Formula & Space group & Case & lab value & Functional & Remark & Result \\
\hline
CuNbO$_3$ & C2/m & - & - & r2SCAN+rVV10 & - & net spin moment 0.00 μB per atom \\
BaLaSn$_2$N$_3$ & C2/m & - & - & DFT (r2SCAN) & - & formation enthalpy -0.65 eV/atom \\
Sr2Al2O5 & Pca21 & - & - & DFT (r2SCAN) & - & calculated energy gap 4.89 eV \\
CrTa2O6 & P21/c & - & - & r2SCAN+U & - & bulk elastic modulus 171 GPa \\
LaYGa$_2$O$_6$ & P4/mmm & - & - & DFT (r2SCAN) & - & calculated energy gap 3.57 eV \\
TaPtTe3 & C2/m & - & - & PET-MAD, harmonic, on a structure that the potential relaxed and DFT didn't & - & lowest Γ-point optical phonon frequency from a machine-learned potential (negative if imaginary) 6 cm-1; ω$_{max}$(Γ) (MLIP, no LO-TO splitting) 205 cm-1; minimum phonon frequency over cell-doubling q-points with a machine-learned interatomic potential (negative values denote imaginary frequencies) 2 cm-1; MLIP minimum phonon frequency ω$_{min}$ (negative if imaginary, otherwise 0) 0 cm-1; upper limit of the phonon spectrum predicted by an ML potential 205 cm-1; MLIP-predicted mean phonon wavenumber 111 cm-1 \\
Nb$_4$Fe$_2$Ge & Cmmm & double counting: fixed, bands: r2scan, kelvin: 600 & - & r2SCAN+DMFT at 600 K with a fixed double counting & - & magnetic-ion share of the DMFT DOS at the gap edge where that share is smaller (0 if gapless or if a wide band sets the gap) 0.00 % \\
TiN & - & - & - & DFT (r2SCAN) & - & energy relative to the most stable decomposition products -67 meV/atom; density of states at the Fermi energy 0.41 per eV per atom \\
Gd$_2$IrO$_5$ & C2/m & - & - & DFT (r2SCAN) & the magnetic order is undecided & net spin moment 0.00 μB per atom \\
Ca$_3$TiRh$_4$Sn$_{12}$ & P4$_2$/mcm & - & - & DFT (r2SCAN) & - & shear modulus 37 GPa; Young's modulus 96 GPa \\
Zn$_3$MoO$_6$ & R3 & - & - & derived from AFQMC on cohesion (with the RPA's size correction) & - & correlation component E$_{coh}$^corr of the cohesive energy 2.32 eV/atom \\
Zn$_4$MoN$_4$ & P2$_1$/c & - & - & DFT (r2SCAN) & - & V/N 12.9 A^3/atom \\
Rb$_8$Ba$_6$Lu$_6$SnTe$_7$O$_{42}$ & R-3 & - & - & DFT (r2SCAN) & - & V/N 14.2 A^3/atom \\
Gd$_2$Mg$_2$O$_5$ & Pnnm & - & - & DFT (r2SCAN) & - & V/N 13.6 A^3/atom \\
Be2B6O11 & P1 & - & - & DFT (r2SCAN) & - & D$_{calc}$ 3.19 g/cm^3; energy relative to the most stable decomposition products 31 meV/atom; cohesive energy 6.63 eV/atom \\
B$_2$N$_2$Se & P2 & - & - & DFT (r2SCAN) & - & D$_{calc}$ 2.33 g/cm^3; energy relative to the most stable decomposition products 20 meV/atom; cohesive energy 5.98 eV/atom \\
CrWN$_2$ & R-3m & - & - & DFT (r2SCAN) & - & formation enthalpy -0.31 eV/atom \\
millerite (NiS) & R3m & - & volume 13.96 Å³/atom (diffraction) & DFT (r2SCAN) & - & V/N 13.9 A^3/atom \\
Co$_3$NiIn$_6$ & Cm & - & - & DFT (r2SCAN) & - & largest site-resolved magnetic moment 1.49 μB; magnetization 0.00 T; magnitude of the spin polarization at the Fermi level 0.00 % \\
MoTcC2 & R-3m & - & - & DFT (r2SCAN) & - & shear modulus 206 GPa; Young's modulus 519 GPa \\
SrNiN & Pnma & - & - & DFT-PBEsol & - & calculated energy gap 0.00 eV \\
Ba2CuHgO4 & P4/mmm & - & - & DFT (r2SCAN) & - & formation enthalpy -1.83 eV/atom \\
NbV$_2$O$_6$ & Pca2$_1$ & - & - & r2SCAN+U & - & V/N 10.6 A^3/atom \\
Ni6SiB & Pmc21 & - & - & DFT (r2SCAN) & - & shear modulus 67 GPa; Young's modulus 183 GPa \\